formula & symmetry & experiment & method & E$_{form}$ [eV atom⁻¹] \\
\hline
RbAgFe2O4 & P6322 & - & r2SCAN+U & -1.28 \\
famatinite-type Cu$_{3}$SbSe$_{4}$ & - & formation enthalpy -178 kJ/mol (at 298 K, by electromotive force measurements) & HSE & -0.28 \\
SnO$_{2}$ & No. 8 & SnO2 (tetragonal, P42/mnm): formation enthalpy -580.7 kJ/mol (298 K) & HSE & -1.44 \\
Ni$_{2}$PdCl$_{6}$ & No. 11 & - & GGA-PBE & -0.57 \\
InPBr & No. 164 & - & r2SCAN+rVV10 & -0.50 \\
BiPdO$_{2}$Cl & No. 99 & - & r2SCAN+rVV10 & -0.91 \\
Bi2Ge2PoTe4 & P3m1 & - & r2SCAN+D4 & -0.12 \\
LiInTe$_{2}$ & No. 140 & - & r²SCAN & -0.63 \\